Compound; Space group; Case; Method; Remark; Result; measured
Ba2Sr2CaTi5O15; Pm; -; r2SCAN; -; E_f -3.42 eV/atom; -
Cd₃BeTe₄; P4̄3m; -; strained cells' stresses (r2SCAN+rVV10); -; longitudinal (P-wave) modulus fed into AMSET 70 GPa; -
Al₂MoO₆; P4₂/mnm; -; strained cells' stresses (r2SCAN); -; longitudinal (P-wave) modulus fed into AMSET 415 GPa; -
CuAu-ordered Ga₀.₅Al₀.₅As (100) surface; -; -; r2SCAN; -; γ_surf 0.79 J/m2; -
C14 Nb₂Co₃Si; -; -; PBEsol; -; resistivity of a square wire of width 8 nm at 300 K 96.3 uOhm cm; -
MgAuGa; P-62m; -; r2SCAN+rVV10; -; "ρ_calc 9.23 g/cm^3; formation energy ΔEcp relative to the most competing phases -35 meV/atom; cohesive energy of the solid 3.32 eV/atom; DOS at EF 0.26 per eV per atom"; -
Mg₂HgS₃; Cmc2₁; -; r2SCAN+rVV10; -; "lowest zone-center optical phonon frequency 36 cm⁻¹; highest zone-centre vibrational frequency including the LO shift 409 cm⁻¹"; -
magnesium chromate; Cmcm; -; Meep, on r2SCAN+U with the gap of HSE06; -; "WGP ER (λ = 193 nm) 29.1 dB; wire-grid transmission for the passed polarisation at 193 nm 30 %"; -
HgBeTe2; I-42d; -; r2SCAN; -; κL along the highest-κ direction at 300 K (r2SCAN, BTE) 1.70 W/(m·K); -
NdNiGe₂; Cmcm; -; r2SCAN; -; "avg. imaginary dielectric constant from band-to-band transitions (800–2500 nm) 23.7; average 700–1350 nm optical absorption per particle volume for a small spherical nanoparticle in water 6.7 μm² per μm³; average 400–700 nm optical absorption per particle volume for a small spherical nanoparticle in water 15.2 μm² per μm³"; -
Nb₅AlSn₂ (321) surface; I4/mcm; -; r2SCAN; -; E_vac − EF 4.31 eV; -
PbB4O7; Pmn21; (010) surface; r2SCAN+rVV10; -; γ_surf 1.02 J/m2; -
CuBe₂GaSe₄; I4̄; temperature: 300; HSE06; -; "HSE06 BTE lattice thermal conductivity κL in the best-conducting direction at 300 K 14.37 W/(m·K); isotropic average of κl at 300 K in the absence of isotopic disorder (HSE06 Boltzmann transport calculation) 14.72 W/(m·K); four-phonon contribution to the total scattering rate of heat-carrying phonons at 300 K (HSE06) 8.8 %; mean free path above which phonons carry half of the heat at 300 K (Boltzmann transport, HSE06) 263.9 nm; HSE06 lattice thermal conductivity in the a direction at 300 K from the phonon BTE 14.37 W/(m·K); lattice thermal conductivity along the b axis at 300 K from the Boltzmann transport equation with HSE06 14.37 W/(m·K)"; -
thiospinel CuTi2S4; Fd-3m; (310) surface; r2SCAN; -; E_vac − EF 5.17 eV; -
ZrO2; Pca21; -; r2SCAN+rVV10; -; B0 211 GPa; ZrO2 (P21/c): bulk modulus 187 GPa (single crystal, average of single-crystal elastic constants from Brillouin scattering)
SrScIO₆; P312; temperature: 300; Boltzmann equation in r2SCAN; -; "Tr(κL)/3 (r2SCAN, T = 300 K) 5.75 W/(m·K); smallest principal value of the lattice thermal conductivity tensor at 300 K from the Boltzmann transport equation with r²SCAN 4.13 W/(m·K); max/min LTC anisotropy at 300 K (DFT-r2SCAN + BTE) 1.59; r2SCAN BTE mode-averaged phonon linewidth normalized by frequency at 300 K 1.30 %; off-diagonal fraction κOD/κL at 300 K (BTE, r2SCAN) 2.36 %"; -
InSiO₃; P3̄1m; bands: hse06, direction: fastest, kelvin: 300, field: 100, length: 50, height: 1.7; ensemble Monte Carlo (on r2SCAN's valleys corrected by HSE06, with an input set by hand); with an input chosen by hand; "transient electron drift velocity averaged over the initial 50 nm at 100 kV/cm 1.21 10⁷ cm/s; electron drift mobility in the field direction from Monte Carlo simulation 220 cm² V⁻¹ s⁻¹"; -
OsAl3; P63/mmc; -; r2SCAN; -; E_f -0.52 eV/atom; -
MgUF6; Fm-3m; -; r2SCAN; -; "ρ_calc 4.32 g/cm^3; formation energy ΔEcp relative to the most competing phases 48 meV/atom; cohesive energy of the solid 5.46 eV/atom"; -
MgBe₂Se₃; Cmc2₁; -; r2SCAN+rVV10; -; E_f -1.08 eV/atom; -
B2 titanium aluminide; -; -; r2SCAN, with independent particles; -; "thin-film extinction coefficient (k) at λ = 248 nm 1.24; film RI at 248 nm 1.87"; -
KSn3As3; Pnma; -; r2SCAN+rVV10; -; "aa component of the lattice thermal conductivity tensor at 300 K (BTE with r2SCAN force constants) 0.79 W/(m·K); phonon thermal conductivity along b at 300 K from r²SCAN Boltzmann transport calculations 3.29 W/(m·K); lattice thermal conductivity along the c axis at 300 K (BTE, r2SCAN) 0.33 W/(m·K); phonon MFP at 50% of cumulative κL at 300 K from the Boltzmann transport equation with r2SCAN 16.3 nm; isotopically pure average lattice thermal conductivity at 300 K (r2SCAN, BTE) 1.50 W/(m·K); τ_4ph⁻¹/τ_tot⁻¹ for heat-carrying modes (r2SCAN-BTE, T = 300 K) 11.0 %"; -
Sr₅Ge₂Bi; I4/mcm; wavelength: 633, thickness: 10; PBEsol, from the optical spectrum; -; intraband plasma frequency 1.79 eV; -
Pr2Er3Se6; C2/m; (10-1) surface; r2SCAN+rVV10; -; γ_surf 0.69 J/m2; -